First-principles data

compound & symmetry & theory & result & measured \\
\hline
AlWCo$_{6}$ & P4/mmm & LDA & enthalpy of formation -0.2 eV per atom & - \\
cubic indium oxide & - & SevenNet-0 (machine-learned potential) & atomic volume 14 A^3/atom & volume = 12.94 Å³/atom (diffraction) \\